Simulation summary

When elpasolite Cs₂NaBiF₆ [Fm3̄m] is calculated with PBEsol, the lowest ω_opt(Γ) (< 0 if imaginary) is 46.96 1/cm. When a 2D sheet of cadmium lead oxide CdPb₃O₄ (in-plane εxx = εyy = +0.8%) is calculated with PBEsol, the electron affinity χ is 2.49 eV. When alpha-quartz SiO2 [P3221] (at 4.5 GPa) is calculated with LDA, the lattice parameter a is 4.697 Å, the cell parameter along the c axis is 5.259 Å, the mass density is 2.979 g/cm^3, the mean NN distance is 1.609 Å, the minimum distance from O to its nearest neighbors is 1.609 Å and the longest O–neighbour distance in the first coordination sphere is 1.617 Å. Experimentally, SiO2 (low quartz (α-quartz), P3121) at ambient pressure has a = 4.913 Å. Experimentally, SiO2 (β-quartz (low-temperature, trigonal), P3121) at ambient pressure has a density of 2.65 g/cm³ (298 K). We ran PBE+U on cubic calcium hafnium manganese oxide Ca₂HfMnO₆ [Fm3̄m] and found that its E_form is -3.10 eV atom⁻¹. We ran r2SCAN on tetragonal calcium palladium silicide CaPd₂Si₂ [I4/mmm] (pressure: 6 GPa) and found that its electronic DOS in a window of about ±0.2 eV centered on the Fermi energy is 0.490 states/eV per atom. When CdI2-type HfSe₂ (under biaxial strain of +1.6% in the (0001) plane, other dimensions fixed) is calculated with GW (G₀W₀@PBE), the calculated lowest direct bandgap is 2.197 eV. Experiment gives unstrained HfSe2 (1T, P-3m1) a smallest direct gap of 2.02 eV (reflectivity). When SnGeSi4O12 [C2] (-2.4% biaxial strain in the (001) plane, other dimensions held) is calculated with MS2, the calculated lowest direct bandgap is 4.189 eV. We ran PBEsol on orthorhombic Ga₂AlP₂Sb [Imm2] (biaxial ε∥ = -0.75%, (001) plane) and found that its volume is 22.6 Å^3/atom. We ran BLYP on rhombohedral Sc-Hf-Cu compound Sc₃HfCu₈ [R3m] (fixed Sc₃HfIr₈ cell) and found that its electronic DOS in a window of about ±0.4 eV centered on the Fermi energy is 0.973 states/eV per atom. We ran r2SCAN on hexagonal hafnium vanadium nitride HfV₅N₆ [P6̄m2] (fixed HfNb₅N₆ cell) and found that its electronic DOS in a window of about ±0.4 eV centered on the Fermi energy is 0.505 states/eV per atom. We ran LDA on alpha-WO₃ [P4/nmm] (remark: doubtful) and found that its electron effective mass m* is 0.24 mₑ. Experimentally, WO3 (P21/c) has an electron mass of 0.9 m_e (298 K, approximate value). We ran PBE on Li2TaAsO6 [P4/m] and found that its volume is 10.5 Å^3/atom. We ran vdW-DF-cx on WMoP2As2 [Cm] and found that its volume is 16.0 Å^3/atom. When cubic calcium vanadium oxide Ca₃VO₄ [Pm3̄m] is calculated with r2SCAN, the arithmetic mean of the Voigt and Reuss shear moduli is 89.26 GPa, the Hill-averaged Young's modulus is 217.9 GPa, the maximum spin magnetic moment on a single atom is 2.336 μB, the Poisson's ratio (Voigt–Reuss–Hill average) is 0.221, the longitudinal wave speed cL in a polycrystal is 8.061 km s⁻¹ and the polycrystalline shear wave velocity is 4.826 km s⁻¹. We ran PBEsol on cubic Ti-Pd-Hg compound TiPd₂Hg [Fm3̄m] and found that its K0 is 169 GPa. When monoclinic hafnium titanium oxide HfTiO₄ [Pc] is calculated with PBEsol, the E_form is -3.41 eV atom⁻¹. In the lab, HfTiO4 (orthorhombic alpha-PbO2 type, disordered, Pbcn) shows a formation enthalpy of -2034 kJ/mol (powder, 298 K, oxide-melt solution calorimetry with tabulated oxide enthalpies). When BaSrTi2O6 [R3m] (-2.4% biaxial strain in the (0001) plane) is calculated with optB88-vdW (remark: doubtful), the mh* (harmonic average over directions) is 1.274 mₑ. We ran PBEsol on monoclinic In₂Ga₂P₂SbAs [Cm] and found that its volume is 25.3 Å^3/atom. We ran PBE on rhombohedral In₄AlP₃As₂ [R3m] (remark: doubtful: the gap is so narrow that the bands may be inverted) and found that its electron effective mass m* is 0.03 mₑ. When trigonal Al₄Te₂SeS [P3m1] is calculated with PBE+D3, the mh* (harmonic average over directions) is 0.333 mₑ. When MnFe3Ge8 [C222] is calculated with LDA, the E_form is -0.16 eV atom⁻¹. When tetragonal lead tin mercury telluride Pb₂SnHgTe₄ [P4/mmm] is calculated with MACE-MPA-0 (machine-learned potential), the volume is 33.5 Å^3/atom. When monoclinic In₅AlP₄As₂ [Cm] (biaxial ε∥ = +2%, (001) plane) is calculated with PBEsol (remark: doubtful: the gap is so narrow that the bands may be inverted), the electron effective mass m* is 0.03 mₑ. When HgIn2S4 [Fd-3m] is calculated with LDA, the calculated lowest direct bandgap is 0.612 eV. When it is measured, the smallest direct gap is 1.75 eV (optical reflection). We ran PBEsol on monoclinic Sn₂SSe₃ [C2] and found that its mh* (harmonic average over directions) is 0.385 mₑ. When YFe5Al7 [Imm2] is calculated with PBE, the E_form is -0.40 eV atom⁻¹. We ran PBEsol on C15 HfNi₂ and found that its electronic DOS in a window of about ±0.2 eV centered on the Fermi energy is 0.647 states/eV per atom. When rhombohedral Sm-Y-Cd-Zn compound Sm₂YCdZn₄ [R3̄m] (-3% uniaxial strain parallel to [0001]) is calculated with PBE, the electronic DOS in a window of about ±0.2 eV centered on the Fermi energy is 1.816 states/eV per atom, the spin polarisation near the Fermi level is 69.66 % and the maximum spin magnetic moment on a single atom is 5.574 μB. When KCuH3 [Pm-3m] is calculated with PET-OMat-S (machine-learned potential), the K0 is 56 GPa. We ran PW91 on NaCl-type SnAs and found that its electronic DOS in a window of about ±0.2 eV centered on the Fermi energy is 0.329 states/eV per atom and its mean Fermi speed is 14.49 10⁵ m/s. We ran MACE-MPA-0+D3(BJ) (machine-learned potential) on cubic Al₄SbAs₃ [P4̄3m] (biaxial ε∥ = -0.75%, (001) plane) and found that its energy relative to the unstrained structure is 0.724 meV per atom and its average in-plane stress (tensile positive) is -0.652 GPa. When orthorhombic indium gallium phosphide InGaP₂ [Pmn2₁] (biaxial ε∥ = -2.25%, (001) plane) is calculated with r2SCAN, the lowest ω_opt(Γ) (< 0 if imaginary) is 61.99 1/cm, the ε∞ (isotropic average) is 9.511 and the directionally averaged long-wavelength refractive index is 3.084.